When Ti6Na2O13 (C2/m, No. 12) is calculated with DFT-HSE06, the formation energy per atom is -3.0 eV/atom. Experiment gives Ti6Na2O13 (C2/m) a formation enthalpy of -6320 kJ/mol (powder, 298.15 K, hydrofluoric acid solution calorimetry). We ran HSE06+D3 on PtS (P42/mmc, No. 131) and found that its formation energy per atom is -0.6 eV/atom. As measured, it has a formation enthalpy of -0.427 eV/atom (298 K). When Sm2Mn3Sb4S12 (C2/m) is calculated with vdW-DF3-opt2 (remark: 4f moments left out), the local spin moment on Mn is 3.99 Bohr magnetons. We ran r2SCAN+rVV10 on zinc blende HgSe and found that its crystal cohesive energy is 1.95 eV/atom. In experiments on it, the cohesive energy is 1.82 eV per atom (298 K). We ran B3LYP on Na2SrGeS4 (R3c) and found that its computed smallest direct band-gap energy E_g,dir is 3.97 eV. Measurements on it find a band gap of 3.8 eV (powder, optical absorption edge). We ran DFT-HSE06 on Ti3O5(OH)2 (C2/m) (on the r2SCAN+rVV10 structure) and found that its computed E_gap is 4.8 eV. Experiment gives Ti3O5(OH)2 (layered trititanate, C2/m) a band gap of 3.65 eV (nanostructure, UV-vis diffuse reflectance). We ran B3LYP on InBr3 (C2/m, No. 12) (remark: it relaxed far from the starting structure) and found that its unit-cell parameter a is 7.005 Å, its b lattice parameter is 12.132 Å, its cell parameter along the c axis is 10.850 Å and its ∠(a, c) is 101.08 degrees. As measured, it has a = 6.646, b = 11.641, c = 6.633 Å (diffraction, on the paper's own axes). When PtGd (Pnma, No. 62) is calculated with r2SCAN+rVV10, corrected for spin-orbit coupling, the formation energy per atom is -1.2 eV/atom. Experiment gives it a formation enthalpy of -218.6 kJ/mol (powder, direct synthesis calorimetry). We ran PBE0 on ZrS3 (P21/m) and found that its computed E_gap is 2.7 eV. In the lab, it shows an optical gap of 2.17 eV (monoclinic, single crystal, optical transmission). When NaBa4Sb3O12 (Im-3m) is calculated with r2SCAN0 (remark: of the electrons alone, at long wavelengths), the refractive index is 1.90 and the optical birefringence is 0.000. We ran AM05 on brunogeierite (Fe2GeO4) and found that its magnetic moment is 1.1 Bohr magnetons per atom. We ran r2SCAN+D3 on rutile TiO2 (remark: of the electrons alone, at long wavelengths) and found that its refractive index is 2.64 and its optical birefringence is 0.221. When TiO2 (P42/mnm) is measured, the refractive index is 2.76 (rutile, powder) and the size of the birefringence is 0.287 (rutile, mean value).